{"formula": "Al₂B₄As₃P₃", "sg": "No. 8", "xc": "HSE06", "excess enthalpy over a mechanical mixture of P3m1 AlB₂As₃ and P3m1 AlB₂P₃ [meV per atom]": 8.636}
{"formula": "HfNi", "sg": "P4/nmm", "xc": "HISS", "theoretical VBM–CBM gap [eV]": 0.00}
{"formula": "LaSF", "sg": "R-3m", "xc": "PET-MAD-S 1.6 (machine-learned potential)", "volume per atom [Å3/atom]": 23.4, "measured": "LaSF (P4/nmm): volume = 19.09 Å³/atom (diffraction)"}
{"formula": "Ti₂NiAg", "sg": "No. 225", "xc": "r2SCAN", "average DOS within approximately ±0.2 eV of the Fermi level [states/eV per atom]": 1.632, "Fermi velocity averaged over the Fermi surface [10⁵ m/s]": 2.305}
{"formula": "Al₄P₃Sb", "sg": "No. 38", "xc": "optPBE-vdW", "remark": "without LO-TO splitting", "highest optical phonon frequency at Γ [cm-1]": 416}
{"formula": "AlBN2", "sg": "P-4m2", "case": "+0.75% shear strain between [100] and [001]", "xc": "PBEsol", "E(ε) − E(0) [meV per atom]": 0.298, "τ_shear [GPa]": 1.591}
{"formula": "anti-Ruddlesden-Popper Sr4Sb2O", "sg": "I4/mmm", "xc": "PBEsol", "orientationally averaged effective hole mass (harmonic average) [m0]": 0.264, "Hill-averaged shear modulus GH [GPa]": 29.88, "polycrystalline Young's modulus (Hill) [GPa]": 73.47, "elastic constant C11 [GPa]": 94.71, "elastic constant C12 [GPa]": 21.61}
{"formula": "LiAlSe2", "sg": "P-4m2", "xc": "HSE06", "electron effective mass [m0]": 0.23}
{"formula": "BaAlSnH", "sg": "No. 156", "xc": "mTASK", "orientationally averaged effective hole mass (harmonic average) [m0]": 0.191}
{"formula": "LiTlZrF₆", "sg": "No. 149", "case": "+3% biaxial strain parallel to (0001)", "xc": "HSE06", "theoretical min. direct gap [eV]": 6.919}
{"formula": "LuNiZn₄", "sg": "No. 187", "xc": "SCAN", "remark": "doubtful: it includes the strain energy of another functional's geometry", "E_f [eV atom⁻¹]": -0.36}
{"formula": "La₃AgAl₃Ge₂", "sg": "No. 189", "xc": "HSE06", "volume per atom [Å3/atom]": 23.3}
{"formula": "Sr4PbS5", "sg": "I4/mmm", "xc": "PET-MAD-S 1.6 (machine-learned potential)", "elastic constant C44 [GPa]": 25.75, "Poisson's ratio (Hill)": 0.237, "isotropic aggregate VP [km s⁻¹]": 4.787, "transverse acoustic velocity vT in polycrystalline form [km s⁻¹]": 2.810, "Debye temperature (elastic) [K]": 307.4}
{"formula": "AsGa3N4", "sg": "R3m", "case": "on the lattice of InGa3N4", "xc": "PET-OMat-S (machine-learned potential)", "remark": "without LO-TO splitting", "highest optical phonon frequency at Γ [cm-1]": 626}
{"formula": "Cs₂K₃NaH₄Cl₂", "sg": "No. 5", "xc": "r2SCAN+D4", "min. optical phonon freq. at Γ (imag. as negative) [cm-1]": 39.33, "mean electronic dielectric constant ε∞": 2.352, "polarization-averaged long-wavelength refractive index": 1.534}
{"formula": "Rb2K2SeS", "sg": "Pmn21", "xc": "MACE-MPA-0 (machine-learned potential)", "transverse acoustic velocity vT in polycrystalline form [km s⁻¹]": 1.790, "Debye temperature (elastic) [K]": 181.6}
{"formula": "Cd₄Hg₂S₄TeSe", "sg": "No. 1", "xc": "LDA", "volume per atom [Å3/atom]": 26.4}
{"formula": "tetragonal perovskite strontium zirconium oxide", "xc": "r2SCAN+D3(BJ)-ATM", "E_f [eV atom⁻¹]": -3.63, "measured": "SrZrO3 (Pnma): formation enthalpy = -422.6 kcal/mol (298 K)"}
{"formula": "InAs", "sg": "P4/nmm", "xc": "r2SCAN+D3(BJ)", "ρ [g/cm³]": 6.532, "avg. NN distance rNN [Å]": 2.765, "lattice parameter a [Å]": 4.585, "c lattice constant [Å]": 4.588, "average As-site bond length (4 nearest neighbors) [Å]": 2.765, "measured": "InAs (cubic, F-43m): density = 5.667 g/cm³ (300 K)"}
{"formula": "CaGa2SiN4", "sg": "I-42m", "xc": "SevenNet-l3i5 (machine-learned potential)", "elastic constant C44 [GPa]": 116.4, "Poisson's ratio (Hill)": 0.297, "isotropic aggregate VP [km s⁻¹]": 7.164, "transverse acoustic velocity vT in polycrystalline form [km s⁻¹]": 3.848, "Debye temperature (elastic) [K]": 557.0}
{"formula": "CsPtO6I", "sg": "P312", "xc": "MACE-MPA-0 (machine-learned potential)", "Hill-averaged shear modulus GH [GPa]": 12.93, "polycrystalline Young's modulus (Hill) [GPa]": 33.83, "elastic constant C11 [GPa]": 96.63, "elastic constant C12 [GPa]": 37.15, "elastic constant C13 [GPa]": 7.92, "elastic constant C33 [GPa]": 27.37}
{"formula": "SnSiGe₂", "sg": "No. 156", "case": "+1% biaxial strain parallel to (0001)", "xc": "HLE17", "remark": "doubtful: the k-mesh, or the interpolation on it, may be too coarse", "average DOS within approximately ±0.2 eV of the Fermi level [states/eV per atom]": 0.036}
{"formula": "MgPd₅", "sg": "No. 189", "xc": "PBEsol", "remark": "without LO-TO splitting", "highest optical phonon frequency at Γ [cm-1]": 267}
{"formula": "HfZr₂C₃", "sg": "No. 156", "xc": "r2SCAN", "remark": "without LO-TO splitting", "highest optical phonon frequency at Γ [cm-1]": 676}
{"formula": "Sr₂O₅I", "sg": "No. 5", "xc": "SevenNet-0 (machine-learned potential)", "E_f [eV atom⁻¹]": -1.80}
{"formula": "TaNbCo₆", "sg": "No. 225", "case": "(110)-plane biaxial strain: +3%, cell clamped out of plane", "xc": "PBEsol", "average DOS within approximately ±0.2 eV of the Fermi level [states/eV per atom]": 1.109, "E(ε) − E(0) [meV per atom]": 38.76, "average in-plane normal stress (+ tensile, − compressive) [GPa]": 16.55}
{"formula": "orthorhombic silicon(IV) selenide", "case": "under an applied pressure of 2 GPa", "xc": "PET-MAD-S 1.6+D3(BJ) (machine-learned potential)", "volume per atom [Å3/atom]": 25.1, "measured": "SiSe2 (Ibam) at ambient pressure: volume = 28.28 Å³/atom (diffraction)"}
{"formula": "InGaSb₂", "sg": "No. 160", "xc": "LDA", "volume per atom [Å3/atom]": 30.8}
{"formula": "Sr₄Te₃", "sg": "No. 166", "case": "+1% uniaxial strain parallel to [112̄0]", "xc": "PET-MAD-S 1.6 (machine-learned potential)", "volume per atom [Å3/atom]": 42.1}
{"formula": "Sr3Bi2O4Te2", "sg": "R-3m", "xc": "rVV10", "volume per atom [Å3/atom]": 22.4}
{"formula": "Ta₅Pt", "sg": "No. 65", "xc": "r2SCAN", "min. optical phonon freq. at Γ (imag. as negative) [cm-1]": 82.23}
{"formula": "LiCuGa₂S₄", "sg": "No. 82", "xc": "HSE06", "theoretical VBM–CBM gap [eV]": 2.95}